| Crystal | Space group | Case | Functional | Average volume per atom [Å³/atom] | lab value |
|---|---|---|---|---|---|
| Mn2B | I4/mcm | under biaxial strain of +1.5% in the (001) plane | r²SCAN | 8.7 | unstrained Mn2B (I4/mcm): volume 9.29 Å³/atom (diffraction) |
| In4Ga2AlAs7 | C2 | under biaxial strain of +0.8% in the (001) plane | HSE06 | 26.1 | - |
| AsSe2 | C2/m | at a pressure of 8 GPa | vdW-DF2 | 22.8 | - |
| Cd3SnSe3Te | Amm2 | - | r²SCAN | 25.3 | - |
| ordered Mg0.25Zn0.75O | Cm | - | r²SCAN | 11.9 | - |
| Sc4SiGeS2 | Cmmm | - | PET-MAD-S 1.6 (machine-learned potential) | 19.4 | - |
| GePb8C3 | P3m1 | under biaxial strain of -0.5% in the (0001) plane | r2SCAN+rVV10 | 25.8 | - |
| Ti4SnSiC2 | P-6m2 | - | r2SCAN+D3(BJ)-ATM | 13.7 | - |